DFT results

LAK run on tetragonal RuNi6Al in P4/mmm, #123, uniaxial [110] strain of +1.6% finished: magnetic moment per atom = 0.76 μ_B/atom
r2SCAN+D3(BJ) run on trigonal CdMg2Bi2 in P-3m1, #164 finished: average volume per atom = 28.3 Å3/atom
GGA-PBEsol run on cubic Si5Ge3 in P-43m, #215, at 2 GPa finished: cell length a = 5.471 Å, ρ_calc = 3.634 g/cm3, nearest-neighbor distance averaged over all atoms = 2.357 Å, minimum distance from Si to its nearest neighbors = 2.345 Å, d_max from Si to its first coordination shell = 2.377 Å, relative volume variation = -2.217 %
GGA-PBEsol run on cubic La2Zr2O7 in Fd-3m, #227, uniaxial [111] strain of +1% finished: theoretical energy gap = 3.86 eV
rev-vdW-DF2 run on trigonal Ge2SbGaTe5 in P3m1, #156, (0001) biaxial strain, ε = +1.5% finished: total energy per atom referenced to zero strain = 2.400 meV per atom, ⟨σ∥⟩ (tension positive) = 0.930 GPa
GGA-PBE run on YNbO4 in P-4m2, at 16 GPa (remark: doubtful) finished: CBM effective mass = 0.61 m0
DFT-LDA run on paraelectric LiNbO3, (0001) biaxial strain, ε = +1.5% finished: average volume per atom = 10.5 Å3/atom [lab value: unstrained LiNbO3 (R-3c): volume 10.29 Å³/atom (diffraction)]
MACE-MPA-0 (machine-learned potential) run on Hf2GeO6 in P-3m1 finished: bulk modulus B = 232 GPa
GGA-PBE run on monoclinic Y2GeSiO7 in Cm, #8 finished: theoretical Eg^dir = 4.410 eV
GGA-PBE run on orthorhombic TiWCo3Ni3 in Pmm2, #25, at the lattice parameters of TiWRu3Ni3 finished: magnetic moment per atom = 0.09 μ_B/atom
rev-vdW-DF2 run on orthorhombic WHfSe4 in Pmn2_1, #31 finished: ΔHf = -0.75 eV per atom
DFT-LDA run on MoSi2-type Cr2Al finished: wavenumber of the lowest-lying optical phonon at the Brillouin zone centre (negative if imaginary) = 236.6 cm⁻¹